DFT-PBEsol run on tetragonal MgGeAs2 (I-42d) finished: volume per atom = 25 Å³/atom
DFT-PBEsol run on monoclinic Si2GeN4(010) surface (P21/m), 5.9 Å thin film finished: average distance from each atom to its closest neighbor = 1.692 Å, slab thickness d between the centres of the outermost atoms = 4.953 Å, shortest nearest-neighbor distance = 1.613 Å
DFT-PBEsol run on Li2IrIn (F-43m), neutral In vacancy, 32-atom cell, from the pure elements finished: E_f = 2.8 eV
MACE-MPA-0 (machine-learned potential) run on monoclinic HfO2 (P21/c), (001) surface, 10.6 Å film finished: E_surf = 1.2 J/m^2
DFT (LDA) run on tetragonal Fe4Co intermetallic (I4/mmm) finished: total magnetic moment per atom = 2.2 μ_B/atom
PET-OMat-S (machine-learned potential) run on RbSn2AsBr2 (P-6m2), neutral Rb interstitial, 24-atom cell, from the pure elements finished: E_f = -0.5 eV
HSE06@PBE run on wurtzite GaN(10-10) surface, 8.3 Å thin film finished: electron affinity = 3.7 eV [observed: electron affinity 4.06 eV ((10-10) face, scanning tunnelling spectroscopy in vacuum)]
DFT-PBEsol run on orthorhombic NiGe(100) surface, 10.6 Å thin film finished: DOS within ~0.2 eV of E_F = 0.440 states/eV per atom